- ZrHf3Si4 in Pmm2: PET-OMat-S (machine-learned potential) volume 17.9 Å³/atom
- TiGe2TaO6 in P4/mmm: PBEsol volume 12.1 Å³/atom
- MoSSe in P3m1, no. 156, under biaxial strain of +1% in the (0001) plane, other dimensions fixed: PBE+D3(BJ) energy relative to the unstrained cell 2.608 meV/atom, mean in-plane stress, positive in tension 2.453 GPa
- PbMgSSe in R3m, no. 160, (11-20)-plane biaxial strain: -0.8%: LDA hole mass (harmonic mean over directions) 0.256 m_e, energy relative to the unstrained cell 1.064 meV/atom, mean in-plane stress, positive in tension -0.963 GPa
- Sc7YN8 in P2/m, no. 10, (001)-plane biaxial strain: -1.5%: revPBE volume 11.8 Å³/atom
- CdGeSb2Se5 in P3m1, no. 156, (0001)-plane biaxial strain: -0.5%: rev-vdW-DF2 strain normal to the (0001) plane 0.525 %
- HgCdSTe in Pmm2, no. 25, (001)-plane biaxial strain: -1%: WC theoretical band gap 0.00 eV
- GaCuK2F6 in Fm-3m, no. 225, external pressure of 3 GPa: PBEsol volume 13.1 Å³/atom
- PbHgO3 in Cmcm, no. 63: SevenNet-0 (machine-learned potential) lowest optical phonon at the zone centre (negative if imaginary) -85.56 cm⁻¹
- SnTiPb2O6 in Pmm2, no. 25: PBEsol theoretical smallest direct gap 2.143 eV
- SnSi3C4 in P-43m, -3.6% uniaxial strain along [111]: r²SCAN lowest optical phonon at the zone centre (negative if imaginary) 228.7 cm⁻¹, mean electronic relative permittivity 7.321, long-wavelength refractive index (mean over directions) 2.706
- CoFeMn in P3m1, no. 156, uniaxially strained by +2.4% along [11-20]: MACE-MPA-0 (machine-learned potential) energy relative to the unstrained cell 3.097 meV/atom, uniaxial stress, positive in tension 3.482 GPa
- GaY3N4 in Cmmm, no. 65, same cell size and shape as Y3InN4: PBE theoretical band gap 0.65 eV
- CoNi3Ge4 in Pm: PBE volume 13.7 Å³/atom
- ordered Al0.75Ga0.25N in Pm-3m, no. 221: PBEsol volume 8.6 Å³/atom
- GaScZnC2 in P-4m2, no. 115: PBEsol density 4.969 g/cm³, mean distance to the nearest neighbour 2.212 Å, lattice constant a 3.706 Å, lattice constant c 4.966 Å, mean distance from the Zn site to its 4 nearest neighbours 2.199 Å
- AlCuAuPt in Pmmm, no. 47, external pressure of 9 GPa: EAM (force field) (remark: doubtful: it relaxed to a cell whose proportions differ from the given one's by over 8%) volume 14.0 Å³/atom
- AlGa3P3Sb in Pmm2, no. 25, same cell size and shape as Ga3AlAs3Sb: HSEsol theoretical band gap 1.10 eV
- Tl2TeCl6 in Fm-3m, no. 225, uniaxially strained by -2% along [001]: LDA (remark: without LO-TO splitting) highest zone-center phonon frequency 312 cm-1
- OsMg2H6 in Fm-3m, no. 225, (111)-plane biaxial strain: -1.5%: PBEsol (remark: without LO-TO splitting) highest zone-center phonon frequency 2109 cm-1
- ZrHfCo4Si4 in C2/m, no. 12: PBEsol formation energy -0.85 eV/atom
- SnSi6Ge7 in C2, no. 5, (100)-plane biaxial strain: +1%: GFN1-xTB (tight binding) energy relative to the unstrained cell 1.728 meV/atom, mean in-plane stress, positive in tension 1.157 GPa
- Sn2Ge2P2IBr, 2D sheet, -0.75% in-plane biaxial strain: PBEsol (remark: doubtful) electron affinity 4.34 eV
- Ga5YN6 in P3m1, no. 156: PET-MAD-S 1.6 (machine-learned potential) elastic constant C11 287.0 GPa, elastic constant C12 100.0 GPa, elastic constant C13 93.60 GPa, elastic constant C33 337.5 GPa, elastic constant C44 -154.4 GPa
- Ge2SSe, sheet, +4.8% biaxial strain in its plane: WC electron affinity 3.73 eV
- NbN in I41md, +2% biaxial strain in the (100) plane: PBE volume 11.3 Å³/atom; vs measured: unstrained NbN (Fm-3m): volume = 10.52 Å³/atom (diffraction)
- PtIrW2 in Pmm2, no. 25, under biaxial strain of -2.25% in the (100) plane, other dimensions fixed: r²SCAN density of states within about 0.2 eV of the Fermi level 0.436 states/eV per atom, mean Fermi velocity 5.718 10⁵ m/s, energy relative to the unstrained cell 42.63 meV/atom, mean in-plane stress, positive in tension -21.21 GPa
- BiCuOTe in P4/nmm, no. 129, uniaxially strained by +1.5% along [001]: PBE (remark: doubtful) density of states within about 0.2 eV of the Fermi level 0.107 states/eV per atom
- Ga6P3As2Sb in P1, no. 1: r²SCAN+D3(BJ) (remark: doubtful: it includes the strain energy of another functional's geometry) formation energy -0.40 eV/atom
- ZrSnS4 in P2/m, +1% uniaxial strain along [001]: PBE+D3(BJ) (remark: without LO-TO splitting) highest zone-center phonon frequency 326 cm-1
- SrAs2O6 in P-31m, no. 162: PBE elastic constant C33 141.5 GPa, elastic constant C44 42.77 GPa, Poisson's ratio (Hill average) 0.276, longitudinal speed of sound in a polycrystal 6.298 km/s, transverse speed of sound in a polycrystal 3.502 km/s, elastic Debye temperature 493.9 K
- NiCoO4, 2D sheet, uniaxial strain of +2% parallel to the shortest primitive vector: PBE density of states within about 0.2 eV of the Fermi level 0.429 states/eV per atom, spin polarisation near the Fermi level -92.68 %, largest spin moment on one atom 0.766 μB